HSE06 gives Li₁₂Cu₃Se₂Br₁₃ [Cm] (far configuration) (remark: doubtful: the moment doesn't fit the electron count, so bands are partly filled on this k-mesh) a computed widest gap in the density of states around E_F of 3.072 eV, a computed HOMO-LUMO energy gap ΔE_HL of 0.000 eV, a net spin magnetisation per cell of 1 Bohr magnetons and a largest atomic spin magnetic moment of 0.565 Bohr magnetons.
r2SCAN gives Hf₂Cu₂Ga [P4/mbm] an atomic volume of 16.4 Å³/atom.
r2SCAN gives the Sc₂SeS(112̄0) surface [R3m] (d_slab = 9.1 Å) a surface formation energy of 1.17 J m-2.
TM gives a W atom occupying a Ti lattice site (W_Ti) in cubic SrTiO₃ (1 out of 8) (remark: doubtful: the moment doesn't fit the electron count, so bands are partly filled on this k-mesh) a computed widest gap in the density of states around E_F of 1.746 eV and a computed HOMO-LUMO energy gap ΔE_HL of 0.000 eV. When undoped SrTiO3 (Pm-3m) is measured, the band gap is 3.2 eV (powder, photoelectrochemical photocurrent spectrum).
HSE06 gives neutral Cr on the Sr site (Cr_Sr) in SrCrF₄ [I4/mcm] (simulation box of 24 atoms) a computed widest gap in the density of states around E_F of 3.710 eV, a computed HOMO-LUMO energy gap ΔE_HL of 3.710 eV, a net spin magnetisation per cell of 20 Bohr magnetons and a largest atomic spin magnetic moment of 3.423 Bohr magnetons.
r²SCAN+D3(BJ)-ATM gives a Sb atom occupying a Ga lattice site (Sb_Ga) in GaAs (1 out of 16) an energy of substitution of 2.84 eV.
SevenNet-0 (machine-learned potential) predicts that the Cs₂BiF₆(110) surface [Fm3̄m] (d_slab = 9.9 Å) has a surface formation energy of 0.06 J m-2.
HSE06 gives the (010) surface of LaYO4 [Cm] (5.9 Å film) a computed band gap of 3.63 eV.
r²SCAN+SOC predicts that orthorhombic PtSi [Pnma] has an average DOS within approximately ±0.4 eV of the Fermi level of 0.243 states/eV per atom.
MACE-MPA-0 (machine-learned potential) gives Mg₃Pd₂In [P4/mmm] an atomic volume of 18.4 Å³/atom.
WC gives Co₂PtNi₄ [Imm2] a total magnetic moment per atom of 0.91 Bohr magnetons per atom.
r²SCAN+rVV10 predicts that the Ir₂Co(100) surface [C2/m] (d_slab = 9.3 Å) has an average DOS within approximately ±0.2 eV of the Fermi level of 0.999 states/eV per atom, a spin polarization near E_F of -16.22 % and a largest atomic spin magnetic moment of 2.150 Bohr magnetons.